Simulation summary

GAM predicts that Pb3NiO4 (R-3c) has a highest spin magnetic moment among all atomic sites of 1.279 μ_B. In the lab, Ti3NiS6 (R-3) shows a volume of 16.95 Å³/atom (diffraction). GGA-PBEsol gives Ti3NiS6 (R-3) a volume per atom of 16.0 Å3/atom.